Calculated properties

Q: What does r2SCAN+U give for Dy1 Mn2 O5 (#55)?
A: The volume is 10.9 A^3/atom.

Q: What does DFT-r2SCAN give for Cd1 Ru2 Tm3 (#123)?
A: The volume is 20.7 A^3/atom.

Q: What does DFT-r2SCAN give for O9 Pb3 Ti2 Zr1 (#25)?
A: The volume is 13.6 A^3/atom.

Q: What does HSEsol give for Be15 Cu8 Ga8 Mg1 Te32 (#81)?
A: The volume is 24.6 A^3/atom.

Q: What does r2SCAN+rVV10 give for Hf4 N4 Ti1 (#87)?
A: The volume is 12.3 A^3/atom.

Q: What does DFT-r2SCAN give for Fe1 Pd5 (#65)?
A: The volume is 14.6 A^3/atom.

Task: estimate the r2SCAN+U result for KAuO (I4/mmm).
Answer: volume 21.6 A^3/atom

Q: What does DFT-r2SCAN give for C14 YMg2 (P63/mmc)?
A: The volume is 26.0 A^3/atom.
In the lab, it shows a volume of 25.65 Å³/atom (diffraction).

Q: What does r2SCAN+rVV10 give for Ba2 Ga5 Zn3 (#115)?
A: The volume is 21.7 A^3/atom.

Task: estimate the DFT-r2SCAN result for C3 V2 Zr2 (#12).
Answer: volume 12.4 A^3/atom

Q: What does DFT-r2SCAN give for Ga5 Sr3 (#194)?
A: The volume is 24.8 A^3/atom.

Q: What does DFT-r2SCAN give for Cu2SnSe2S (Cmc21)?
A: The volume is 22.2 A^3/atom.